First-principles data

Formula, Space group, Case, Functional, Remark, V/N [Å³/atom], measured
Sr4Cd5La, "P4/mmm, no. 123", -, r2SCAN, -, 32.4, -
CdTiGa2, "P4/mmm, no. 123", -, PET-MAD-S 1.6 (machine-learned potential), -, 16.8, -
NiAg2Sn4, C2/m, -, PBEsol, -, 20.8, -
HCl, "Pnma, no. 62", under 6 GPa, LDA, -, 12.1, HCl (Cmc21) at ambient pressure: volume = 19.77 Å³/atom (diffraction)
Zr5Cd2C3, "R-3m, no. 166", -, LDA, -, 16.4, -
In2Ga5P5Sb2, "R3m, no. 160", under 1 GPa, SG4, -, 23.4, -
ZrGeO4, "Cmmm, no. 65", -, SevenNet-0 (machine-learned potential), -, 11.5, ZrGeO4 (I41/a): volume = 10.41 Å³/atom (diffraction)
Mn3Si, Fm-3m, -0.5% uniaxial strain along [111], PBEsol, doubtful, 10.7, unstrained Mn3Si (Fm-3m): volume = 11.71 Å³/atom (diffraction)
YPd2Sb, "P6_3/mmc, no. 194", -, MS0, -, 19.9, -
Cs2H2SSe, "P-1, no. 2", -, r²SCAN+D4, -, 32.1, -
Tl2MnSiTe4, "I-42m, no. 121", -, SevenNet-l3i5 (machine-learned potential), -, 32.5, -
TaCo6Cu, "P4/mmm, no. 123", -, EAM (force field), -, 11.9, -
ordered TiCl1.5Br1.5, "Amm2, no. 38", under biaxial strain of +3% in the (010) plane, BEEF-vdW, -, 30.6, -
YSc2GaN4, "P1, no. 1", "P1 ordering, 54% unlike pairs", MACE-MPA-0 (machine-learned potential), -, 11.9, -
Pb2Sb2Te3S2, "Cm, no. 8", -, r2SCAN, -, 33.9, -
Cd5MgSe4Te2, "P3m1, no. 156", uniaxially strained by +1.6% along [11-20], r2SCAN, -, 30.6, -
Ag8Cu, "C2/m, no. 12", under biaxial strain of +4.5% in the (100) plane, PET-OMat-S (machine-learned potential), -, 18.0, -
ScTiHfN, "P-3m1, no. 164", -, PBEsol, -, 15.6, -
ZrAgZn, P-62m, -, PBEsol, -, 17.8, -
ordered Hf0.125Zr0.875, "Immm, no. 71", under biaxial strain of +2.4% in the (100) plane, PBEsol, -, 22.9, -
Ti2NbWC3, "Cm, no. 8", under biaxial strain of -1.2% in the (001) plane, r2SCAN, -, 11.5, -
RbAlPH, "P6_3mc, no. 186", -, HSE06, -, 21.7, -
CoRh, Pnma, -, MACE-MPA-0 (machine-learned potential), -, 12.7, -
Ag3In2Sn3, "R-3m, no. 166", -, MACE-MPA-0 (machine-learned potential), -, 23.8, -
ordered Sn0.75Si0.25, "Imm2, no. 44", under 1 GPa, r2SCAN, -, 30.4, -
hcp Nb, "P6_3/mmc, no. 194", -, ADP (force field), doubtful: it relaxed to a cell whose proportions differ from the given one's by over 8%, 17.2, Nb (Im-3m): volume = 18.56 Å³/atom (diffraction)
ordered Si0.5Ge0.25Sn0.25, "P2/m, no. 10", under biaxial strain of +1% in the (010) plane, PBEsol, -, 24.3, -
TiIr, "Pm-3m, no. 221", -, PET-OMat-S (machine-learned potential), -, 15.1, TiIr (P4/mmm): volume = 14.74 Å³/atom (diffraction)
YV2Ru3, "P4/mmm, no. 123", under 6 GPa, MACE-MPA-0 (machine-learned potential), -, 15.3, -
ScAg5As, "P4/mmm, no. 123", under biaxial strain of -1% in the (001) plane, r²SCAN+SOC, -, 19.1, -
MgPt5Al4, P4/mmm, -, HSE06, -, 14.7, -
HfCo2NiGe2, "P-4m2, no. 115", -, PBEsol, -, 13.8, -